- TiBa3O5 (No. 130): r2SCAN volume per atom 18 Å3/atom
- Zn2BiLi3O6 (No. 151): r2SCAN+rVV10 volume per atom 10 Å3/atom
- Be2MgTe2Se (No. 156): r2SCAN+rVV10 volume per atom 24 Å3/atom
- Nd4Si2O7S3 (No. 141): r2SCAN volume per atom 16 Å3/atom
- NdTaO4 (neodymium tantalate) (No. 15): r2SCAN volume per atom 13 Å3/atom [expt.: volume = 13.12 Å³/atom (diffraction)]
- MnSn2 (I4/mcm): r2SCAN+rVV10 volume per atom 21 Å3/atom [expt.: volume = 20.13 Å³/atom (diffraction)]
- Sc2Si3S (Cmcm): r2SCAN volume per atom 17 Å3/atom
- H2BPO5 (No. 1): r2SCAN+D4 volume per atom 10 Å3/atom
- SnHgCs2Se4 (No. 15): r2SCAN+rVV10 volume per atom 36 Å3/atom
- CoTc3 (No. 59): r2SCAN volume per atom 13 Å3/atom
- CuBiS2 (No. 12): r2SCAN+D4 volume per atom 22 Å3/atom [expt.: CuBiS2 (Pnma): volume = 21.85 Å³/atom (diffraction)]
- 2H-MoS2 (P63/mmc): rev-vdW-DF2 volume per atom 18 Å3/atom [expt.: volume = 17.73 Å³/atom (diffraction)]
- SnCaS2 (No. 166): HSE06+D3 volume per atom 23 Å3/atom
- C15b Ni4MgCa: r2SCAN volume per atom 14 Å3/atom
- HgY26La4N30 (No. 139): r2SCAN volume per atom 16 Å3/atom
- AlCuGe2P4 (No. 7): r2SCAN volume per atom 19 Å3/atom
- BeSiAs2 (No. 33): r2SCAN volume per atom 19 Å3/atom
- RhIr3Ge4 (Pm): r2SCAN volume per atom 16 Å3/atom
- VF5 (Pnma): r2SCAN+rVV10 volume per atom 13 Å3/atom [expt.: volume = 14.16 Å³/atom (diffraction)]
- ZnTeO4 (No. 14): r2SCAN volume per atom 11 Å3/atom
- Ca6HgZn14Sb14 (P-3), no spin: HSEsol volume per atom 25 Å3/atom
- La3SbS6 (P63): r2SCAN volume per atom 28 Å3/atom
- CuGaSiTe4 (I-4): r2SCAN+rVV10 volume per atom 28 Å3/atom
- t-lithium iron(III) oxide (No. 33): r2SCAN+U volume per atom 11 Å3/atom